Simulation summary

fergusonite lanthanum niobate (space group C2/c, monoclinic) | r²SCAN+U | mass density 5.85 g/cc | energy above the convex hull of competing phases -84 meV/atom [experiment: density 5.906 g/cm³ (monoclinic, powder, X-ray density, XRD unit cell)]
ordered Hg0.5Cd0.5Te (space group P-4m2, tetragonal) | r²SCANh | magnetization M 0.00 μ_B/atom
Tb2SrO4 (space group Pnma, orthorhombic) | r²SCAN (on a learned potential's structures, which DFT didn't relax again where its forces were small, with any size correction from that potential's own relaxations) | interstitial Cu migration barrier along the lowest-energy path 0.997 eV
Mn2La2O3Se2 (space group I4/mmm, tetragonal) | HSE06 hybrid DFT | computed energy gap 2.50 eV [experiment: optical gap 1.56 eV (single crystal, dark exciton)]